NaLiSrBr4 (Cm), at 2 GPa by PET-OMAD-S (machine-learned potential) (remark: without LO-TO splitting) → highest optical phonon frequency at Γ 266 cm-1
AuPt$_{2}$Hf$_{3}$ (P4/mmm) by LDA (remark: doubtful: it includes the strain energy of another functional's geometry) → formation enthalpy -0.79 eV per atom
GeAsSe (C2/m) by r2SCAN+D3(BJ) → lattice parameter along the a axis 11.51 Å, unit-cell parameter b 3.838 Å, c-axis length 6.771 Å, calculated density 5.041 g cm⁻³, average nearest-neighbor distance 2.408 Å, mean bond length at the As site for 3-fold coordination 2.475 Å [experiment: GeAsSe (orthorhombic): density = 5.03 g/cm³ (calculated from X-ray cell)]
CGeSi (C2/m) by r2SCAN → mean atomic volume 14.3 Å³ per atom
ZnFr$_{2}$F$_{4}$ (I4/mmm) by PET-MAD-S 1.6 (machine-learned potential) → elastic constant C$_{44}$ 10.38 GPa, ν (Hill average) 0.298, polycrystalline longitudinal sound velocity 2.795 km s⁻¹, transverse acoustic velocity v$_{T}$ in polycrystalline form 1.499 km s⁻¹, Debye temperature from elastic wave velocities 182.9 K
PtRu (P4/mmm), +5.4% [100]/[001] shear strain by vdW-DF3-opt2 (remark: without LO-TO splitting) → highest optical phonon frequency at Γ 225 cm-1
InGa5Bi6 (P3m1) by PBEsol → softest optical mode frequency at q = 0 (negative if unstable) 17.68 cm-1
Ga$_{2}$In$_{2}$AsP$_{2}$Sb (P2), -1% (100) biaxial strain by r2SCAN → mean atomic volume 25.4 Å³ per atom
V2AlC (R3m) by RPA@r2SCAN → relative total energy (P63/mmc phase taken as zero) 17.86 meV atom⁻¹
HgAg$_{2}$GeS$_{3}$Te (Cm), +3% (001) biaxial strain, out-of-plane dimension fixed by HSE06 → theoretical bandgap energy 0.76 eV
Nowotny–Juza MgLiAs by PET-OMAD-S (machine-learned potential) → formation enthalpy -0.74 eV per atom
SrRhGa (P4/nmm) by PBEsol → softest optical mode frequency at q = 0 (negative if unstable) 93.21 cm-1
RbCs3KF5 (Cm) by PBEsol → static dielectric constant 9.3
HgZn4S4Te (R3m) by r2SCAN (remark: doubtful) → average κ$_{L}$ at 300 K 2.610 W m-1 K-1, in-plane (⊥ c) lattice thermal conductivity at 300 K 3.465 W m-1 K-1, lattice thermal conductivity parallel to c (300 K) 0.899 W m-1 K-1, mean κ$_{lat}$ of the monoisotopic crystal at T = 300 K 2.688 W m-1 K-1
rutile SnO2 (P42/mnm), +1.5% biaxial strain in the (100) plane, other dimensions held by WC → theoretical direct band gap 0.652 eV [experiment: unstrained SnO2 (rutile, P42/mnm): band gap = 3.5 eV]
MoN (P6$_{3}$/mmc), pressure: 4.5 GPa by PBEsol → mean atomic volume 9.7 Å³ per atom [experiment: MoN (P63mc) at ambient pressure: volume = 10.01 Å³/atom (diffraction)]
InAl$_{5}$P$_{3}$Bi$_{3}$ (P3m1) by PET-MAD-S 1.6 (machine-learned potential) → formation enthalpy -0.19 eV per atom
ordered Ga$_{0.25}$Al$_{0.75}$N (P3m1), pressure: 5 GPa by mBJ → theoretical direct band gap 4.570 eV [experiment: Ga0.25Al0.75N (alloy, wurtzite, P63mc): band gap = 5.25 eV (film, 300 K, deep-UV photoluminescence)]
Zn$_{3}$Ni$_{3}$Pt$_{3}$ZrHf$_{2}$ (Imm2) by LDA (remark: doubtful: it includes the strain energy of another functional's geometry) → formation enthalpy -0.65 eV per atom
Mo2O2BrCl7 (P1) by HSE06+D3(BJ) → electron band mass 1.93 m₀
Co$_{2}$SiGe$_{2}$ (P-3m1) by SevenNet-l3i5 (machine-learned potential) → mean atomic volume 13.3 Å³ per atom
Mg2ScWS6 (R3) by WC → density of states within about 0.4 eV of the Fermi energy 0.418 states/eV per atom
Al$_{2}$GaSb$_{3}$ (Imm2) by PET-OMAD-S (machine-learned potential) → incompressibility 48 GPa
Al$_{2}$RbKSi$_{2}$ (P4mm) by mBEEF → mean atomic volume 26.5 Å³ per atom